Calculations on ordered Cd0.5Hg0.5Se [Cm] (-1.5% biaxial strain in the (001) plane) with DFT (r2SCAN) (remark: without LO-TO splitting) yield a highest zone-center phonon of 185 cm⁻¹.

With DFT-PBEsol, we obtain for CdZnTe2 [Pmc21] (remark: without LO-TO splitting) a highest zone-center phonon of 179 cm⁻¹.

Calculations on VTi2SiC4 [P3m1] with MACE-MPA-0 (machine-learned potential) (remark: without LO-TO splitting) yield a highest zone-center phonon of 656 cm⁻¹.

Calculations on B2 YRh [Pm-3m] with PET-OMAD-S (machine-learned potential) (remark: without LO-TO splitting) yield a highest zone-center phonon of 148 cm⁻¹.

Calculations on KInMo2O8 [P-3m1] with DFT-PBEsol (remark: without LO-TO splitting) yield a highest zone-center phonon of 966 cm⁻¹.

With DFT-PBEsol, we obtain for TaTi2Mo5 [I4/mmm] (remark: without LO-TO splitting) a highest zone-center phonon of 298 cm⁻¹.

With DFT-PBEsol, we obtain for SrBi2SnO6 [R3] (at 4 GPa) (remark: without LO-TO splitting) a highest zone-center phonon of 590 cm⁻¹.

With rVV10, we obtain for PbZnS2 [Pmn2_1] (remark: without LO-TO splitting) a highest zone-center phonon of 326 cm⁻¹.

Measurements on BeSe (F-43m) find a highest zone-centre phonon of 501 cm⁻¹ (film, Raman scattering). Calculations on BeSe [P63/mmc] with DFT-PBEsol (remark: without LO-TO splitting) yield a highest zone-center phonon of 514 cm⁻¹.

With DFT-PBEsol, we obtain for NbTa3 [P42/mmc] (remark: without LO-TO splitting) a highest zone-center phonon of 251 cm⁻¹.

With DFT-PBEsol, we obtain for TiSiO4 [Cmmm] (at 10 GPa) (remark: without LO-TO splitting) a highest zone-center phonon of 894 cm⁻¹.

Calculations on MnCo5 [P-62m] with PET-OMat-S (machine-learned potential) (remark: without LO-TO splitting) yield a highest zone-center phonon of 261 cm⁻¹.

Calculations on ordered PbSe0.5S0.25Te0.25 [Cm] (+2% uniaxial strain along [001]) with hybrid DFT (HSE06) (remark: without LO-TO splitting) yield a highest zone-center phonon of 171 cm⁻¹.

Calculations on BaPt2Ni [R-3m] with MACE-MPA-0 (machine-learned potential) (remark: without LO-TO splitting) yield a highest zone-center phonon of 193 cm⁻¹.

With DFT-PBEsol, we obtain for GaAl2P2As [P3m1] (-1% uniaxial strain along [11-20]) (remark: without LO-TO splitting) a highest zone-center phonon of 434 cm⁻¹.

Calculations on WIn2PO8 [Cmmm] with PET-MAD-S 1.6 (machine-learned potential) (remark: without LO-TO splitting) yield a highest zone-center phonon of 886 cm⁻¹.

Calculations on SiGeO4 [P2/c] with DFT-PBEsol (remark: without LO-TO splitting) yield a highest zone-center phonon of 845 cm⁻¹.

Calculations on PbTaO3 [Pm-3m] with vdW-DF3-opt1 (remark: without LO-TO splitting) yield a highest zone-center phonon of 551 cm⁻¹.

Calculations on Au3Cu [I4/mmm] (+2.4% biaxial strain in the (100) plane) with EAM (force field) (remark: without LO-TO splitting) yield a highest zone-center phonon of 170 cm⁻¹.

With DFT (r2SCAN), we obtain for Li2TlPO4 [I-42m] (remark: without LO-TO splitting) a highest zone-center phonon of 983 cm⁻¹.

With DFT-PBEsol, we obtain for ordered Sc0.5In0.5N [R3m] (-1.5% biaxial strain in the (0001) plane, other dimensions held) (remark: without LO-TO splitting) a highest zone-center phonon of 608 cm⁻¹.

Calculations on ordered Mg0.4Cd0.4Zn0.2Te [Imm2] with DFT-PBEsol (remark: without LO-TO splitting) yield a highest zone-center phonon of 285 cm⁻¹.

Calculations on Ca2LaGaN [P4/mmm] with PET-MAD-S 1.6 (machine-learned potential) (remark: without LO-TO splitting) yield a highest zone-center phonon of 340 cm⁻¹.

With HISS, we obtain for Sc2SnP [R-3m] (remark: without LO-TO splitting) a highest zone-center phonon of 373 cm⁻¹.

With MACE-MPA-0 (machine-learned potential), we obtain for Sn2Si7C [R3m] (+1.5% biaxial strain in the (0001) plane) (remark: without LO-TO splitting) a highest zone-center phonon of 550 cm⁻¹.

Calculations on Lu [P63/mmc] (+3% biaxial strain in the (11-20) plane) with SG4 (remark: without LO-TO splitting) yield a highest zone-center phonon of 112 cm⁻¹.

With DFT-PBEsol, we obtain for Pb3SnO6 [R-3] (-1% uniaxial strain along [11-20]) (remark: without LO-TO splitting) a highest zone-center phonon of 641 cm⁻¹.

With GFN1-xTB (tight binding), we obtain for Ru7Cu [Cmm2] (remark: without LO-TO splitting) a highest zone-center phonon of 207 cm⁻¹.

Calculations on BaLuF5 [P4/mmm] with DFT (r2SCAN) (remark: without LO-TO splitting) yield a highest zone-center phonon of 451 cm⁻¹.

Calculations on L12 TiPd3 [Pm-3m] (-1% biaxial strain in the (001) plane) with WC (remark: without LO-TO splitting) yield a highest zone-center phonon of 230 cm⁻¹.

Calculations on BaPbNb2O6 [Fm-3m] (at 7.5 GPa) with DFT (r2SCAN) (remark: without LO-TO splitting) yield a highest zone-center phonon of 754 cm⁻¹.

Calculations on Ca2IrCdC [P4/mmm] with hybrid DFT (HSE06) (remark: without LO-TO splitting) yield a highest zone-center phonon of 727 cm⁻¹.